A sheet of BN (P-6m2) (2 layers) was studied in HSE06@PBE (remark: doubtful), where its ionization energy equals 6.66 eV.

Ga substituting for Cr in a sheet of GeCrTe3 (1 in 6) was studied in rSCAN, where its ionization energy equals 5.23 eV.

Pb6S5Se (10-10) (P-3m1, trigonal) (3.6-Å-thick slab) was studied in PBEsol, where its ionization energy equals 4.55 eV.

Within PBEsol, rutile MnF2 (0 0 1) (6.6-Å-thick slab) (remark: not the ground state) is found to have an ionization energy of 4.64 eV.

Within r²SCAN, CrNaSe2 (11-20) (R-3m, rhombohedral) (7.6-Å-thick slab) is found to have an ionization energy of 4.58 eV.

The (001) surface of rock-salt SnTe (Fm-3m) (6.3 Å film) was studied in revPBE, where its ionization energy equals 3.72 eV.

hexagonal BiNa3 (0001) (P63/mmc, hexagonal) (19.3-Å-thick slab) was studied in HSE06, where its ionization energy equals 3.12 eV.

Within LDA, CdPb2S2Se (10-10) (P-3m1, trigonal) (14.2-Å-thick slab) is found to have an ionization energy of 5.04 eV.

HgCd2S2Se (11-20) (P3m1, trigonal) (6.4-Å-thick slab) was studied in PBE, where its ionization energy equals 5.72 eV.

cubic BAs (1 1 0) (F-43m, cubic) (21.9-Å-thick slab) was studied in PBE, where its ionization energy equals 5.03 eV.

A 2D form of MoWSe4 (C2/m, monoclinic) (2 layers thick) was studied in optB88-vdW, where its ionization energy equals 5.18 eV.

As measured, Sn3N4 (Fd-3m) has an ionisation energy of 5.9 eV (film). beta-Sn3N4 (0001) (P63/m, hexagonal) (6.9-Å-thick slab) was studied in PBE, where its ionization energy equals 5.80 eV.

A sheet of Si3H was studied in LDA, where its ionization energy equals 4.74 eV.

The (11-20) surface of ferroelectric LiTaO3 (R3c) (10.3 Å film) was studied in PBEsol, where its ionization energy equals 6.84 eV.

A 2D form of GeSb2Te4 was studied in HSE03 (remark: doubtful), where its ionization energy equals 5.17 eV.

As measured, Nb2O5 (phase not stated) has an ionisation energy of 7.79 eV. A sheet of Nb2O5 (P21/m) (1 layer) was studied in HSE06@PBE, where its ionization energy equals 10.43 eV.